MnP-type iridium monosilicide (Pnma); PET-MAD-S 1.6 (machine-learned potential); volume: 14.4 Å³/atom [experiment: volume = 13.99 Å³/atom (diffraction)]
zinc blende aluminum antimonide, biaxially strained by +2% in the (111) plane; r2SCAN+SOC; electron effective mass: 0.17 m_e [experiment: unstrained AlSb (F-43m): electron mass = 0.3 m_e (approximate)]
CeScSi-type TiGdGe, biaxially strained by -3% in the (001) plane; GGA-PBEsol; strain normal to the (001) plane: 2.196 %
ZrSnTe4, sheet, +1.6% biaxial strain in its plane; r2SCAN+D3(BJ) (remark: doubtful); density of states within about 0.2 eV of the Fermi level: 0.259 states/eV per atom
rock-salt TiC (Fm-3m); revPBE; density of states at the Fermi level: 0.149 states/eV per atom
Li2ZrN2 (lithium zirconium nitride) (P-3m1), +3% uniaxial strain parallel to [11-20]; GGA-PBEsol; volume: 10.2 Å³/atom
ordered W0.2Mo0.8 (Fmmm); GGA-PBE; density of states within about 0.2 eV of the Fermi level: 0.603 states/eV per atom
YHfFe2Co2 intermetallic (Imm2); MACE-MPA-0 (machine-learned potential); lowest optical phonon at the zone centre (negative if imaginary): 102.6 cm⁻¹